DFT results

| crystal | space group | case | functional | remark | result | measured |
|---|---|---|---|---|---|---|
| Au1 Ca2 Cu1 P2 | P-6m2, No. 187 | under biaxial strain of -0.5% in the (10-10) plane | r²SCAN | - | lowest zone-center optical phonon frequency (negative if imaginary) 74.46 cm-1 | - |
| Cd1 Mg1 S1 Se1 | P3m1, No. 156 | at 8 gigapascals | r²SCAN | - | lowest zone-center optical phonon frequency (negative if imaginary) 35.29 cm-1 | - |
| silver monofluoride | P63/mmc, No. 194 | under biaxial strain of +1.2% in the (0001) plane | r²SCAN | - | lowest zone-center optical phonon frequency (negative if imaginary) 64.45 cm-1 | - |
| Ag2 Au1 Ti1 | I4/mmm, No. 139 | - | r²SCAN | doubtful: it relaxed to a cell whose proportions differ from the given one's by over 8% | lowest zone-center optical phonon frequency (negative if imaginary) 95.95 cm-1 | - |
| Hf2 Na2 O5 | C2/m, No. 12 | +0.75% [100] uniaxial strain | r²SCAN | - | lowest zone-center optical phonon frequency (negative if imaginary) 40.70 cm-1; average high-frequency dielectric constant 2.890; directionally averaged long-wavelength refractive index 1.700 | - |
| FeSbS | Pmn21 | - | PET-OMat-S (machine-learned potential) | - | lowest zone-center optical phonon frequency (negative if imaginary) 123.1 cm-1 | - |
| Ni5Ag3 | Cmmm | - | GGA-PBEsol | - | lowest zone-center optical phonon frequency (negative if imaginary) 79.88 cm-1 | - |
| Pd1 Te5 | P2/m, No. 10 | [100]–[010] shear strain: +3.6% | GGA-PBEsol | - | lowest zone-center optical phonon frequency (negative if imaginary) 60.60 cm-1 | - |
| Ag2 Hg1 Se3 Si1 Te1 | Cm, No. 8 | under biaxial strain of +1.5% in the (001) plane | GGA-PBEsol | - | lowest zone-center optical phonon frequency (negative if imaginary) 14.82 cm-1 | - |
| CuTaO3 | R-3 | - | MACE-MPA-0 (machine-learned potential) | - | lowest zone-center optical phonon frequency (negative if imaginary) 57.27 cm-1 | - |
| Ca6HfSe2S6 | Fm-3m | - | PET-OMat-S (machine-learned potential) | - | lowest zone-center optical phonon frequency (negative if imaginary) 80.24 cm-1 | - |
| Ba1 O4 Sb2 | R-3m, No. 166 | - | r²SCAN+D3(BJ) | - | lowest zone-center optical phonon frequency (negative if imaginary) 54.54 cm-1 | - |
| N6 Nb5 Ti1 | R32, No. 155 | - | GGA-PBEsol | - | lowest zone-center optical phonon frequency (negative if imaginary) 209.9 cm-1; basal-plane resistivity due to electron-phonon scattering at 300 K 22.00 μΩ-cm; phonon-limited resistivity along the c axis at 300 K 31.83 μΩ-cm; electron-phonon coupling strength λ 0.192; electronic mean free path at T = 300 K 8.457 nm | - |
| Cu2 O3 Pb1 | Cmmm, No. 65 | - | GGA-PBEsol | - | lowest zone-center optical phonon frequency (negative if imaginary) -120.0 cm-1 | - |
| Hg1 Se1 Te4 Zn4 | Cm, No. 8 | under biaxial strain of -0.75% in the (001) plane | Stillinger-Weber (force field) | - | lowest zone-center optical phonon frequency (negative if imaginary) 41.33 cm-1 | - |
| Cd1 F3 In1 | Pm-3m, No. 221 | - | DFT-LDA | - | lowest zone-center optical phonon frequency (negative if imaginary) -106.7 cm-1 | - |
| monoclinic barium lead oxide | - | fixed SrPbO3 cell | r²SCAN | - | lowest zone-center optical phonon frequency (negative if imaginary) 48.64 cm-1; average high-frequency dielectric constant 4.700; directionally averaged long-wavelength refractive index 2.168 | - |
| In1 Pt2 Sb1 Ti2 | I-42d, No. 122 | - | GGA-PBEsol | - | lowest zone-center optical phonon frequency (negative if imaginary) 82.81 cm-1 | - |
| Co1 Mn2 Sn1 | F-43m, No. 216 | under biaxial strain of +2% in the (111) plane | r²SCAN | - | lowest zone-center optical phonon frequency (negative if imaginary) 120.2 cm-1 | - |
| Cu3 Mo1 Ti4 | P4mm, No. 99 | - | HSE | - | lowest zone-center optical phonon frequency (negative if imaginary) 75.15 cm-1 | - |
| Ag1 Al3 Ti2 | Cmmm, No. 65 | - | HSE12 | - | lowest zone-center optical phonon frequency (negative if imaginary) 116.1 cm-1 | - |
| Mg2AlNbO6 | Fm-3m | - | MACE-MPA-0 (machine-learned potential) | - | lowest zone-center optical phonon frequency (negative if imaginary) -307.1 cm-1 | - |
| In3 Ta5 | Cmmm, No. 65 | - | GGA-PBEsol | - | lowest zone-center optical phonon frequency (negative if imaginary) 84.29 cm-1 | - |
| Fe1 Mo3 V4 | Fmmm, No. 69 | - | SevenNet-0 (machine-learned potential) | - | lowest zone-center optical phonon frequency (negative if imaginary) 44.18 cm-1 | - |
| Au1 Ir1 V1 W1 | Pmmm, No. 47 | - | PET-OMat-S (machine-learned potential) | - | lowest zone-center optical phonon frequency (negative if imaginary) 66.25 cm-1 | - |
| MoSbAs | Cmc21 | - | r²SCAN | - | lowest zone-center optical phonon frequency (negative if imaginary) 106.6 cm-1 | - |
| Pb2CdI6 | P-31m | - | DFT-LDA | - | lowest zone-center optical phonon frequency (negative if imaginary) 20.78 cm-1 | - |
| rutile magnesium difluoride | - | [001]–[110] shear strain: +3% | GGA-PBEsol | - | lowest zone-center optical phonon frequency (negative if imaginary) 84.25 cm-1; isotropic average of the lattice thermal conductivity tensor at 300 K 19.77 W/mK; in-plane (⊥ c) lattice thermal conductivity at 300 K 16.43 W/mK; c-axis component of the lattice thermal conductivity tensor at 300 K 26.47 W/mK; mean phonon thermal conductivity κph at 300 K, excluding phonon-isotope scattering 20.05 W/mK | unstrained MgF2 (P42/mnm): thermal conductivity = 0.151 W/(cm K) (293 K), thermal conductivity = 21 W/(m K) (single crystal, in the basal plane), thermal conductivity = 30 W/(m K) (single crystal, along c) |
| 2H-copper(I) aluminate | - | (11-20)-plane biaxial strain: -3.6%, cell clamped out of plane | r²SCAN | - | lowest zone-center optical phonon frequency (negative if imaginary) 45.02 cm-1; average high-frequency dielectric constant 5.385; directionally averaged long-wavelength refractive index 2.321 | unstrained CuAlO2 (R-3m): electronic permittivity = 5.1 (single crystal, in the basal plane, fit to refractive-index dispersion from interference fringes) |
| Au3 Rh1 Ti4 | I4/mmm, No. 139 | - | GGA-PBEsol | - | lowest zone-center optical phonon frequency (negative if imaginary) 57.76 cm-1 | - |
| Al1 Ga5 Sb6 | P31m, No. 157 | - | r²SCAN | - | lowest zone-center optical phonon frequency (negative if imaginary) 43.96 cm-1; isotropic average of the lattice thermal conductivity tensor at 300 K 30.50 W/mK; in-plane (⊥ c) lattice thermal conductivity at 300 K 30.41 W/mK; c-axis component of the lattice thermal conductivity tensor at 300 K 30.67 W/mK; mean phonon thermal conductivity κph at 300 K, excluding phonon-isotope scattering 31.05 W/mK | - |
| N3 W1 Y1 | R3c, No. 161 | at 10 gigapascals | GGA-PBEsol | - | lowest zone-center optical phonon frequency (negative if imaginary) 104.3 cm-1; average high-frequency dielectric constant 14.04; directionally averaged long-wavelength refractive index 3.747 | - |